Crystal, Space group, System, observed, Functional, Remark, ω_max(Γ) [1/cm]
vanadium disulfide, -, "2D sheet, uniaxially strained in-plane by +3%, normal to a shortest lattice vector, remaining dimensions unchanged", -, PBEsol, without LO-TO splitting, 440
ZnGeSn2P4, "I-4, No. 82", -, -, PET-MAD-S 1.6 (machine-learned potential), without LO-TO splitting, 320
cubic boron nitride, -, "uniaxially strained by +3% along [111], zero transverse strain", "unstrained BN (zinc blende, F-43m): highest zone-centre phonon 1055 cm⁻¹ (UV Raman)", CHGNet 0.3.0 (machine-learned potential), without LO-TO splitting, 757
indium scandium lanthanum oxide (In2ScLaO6), "P-6m2, No. 187", -, -, r2SCAN, without LO-TO splitting, 606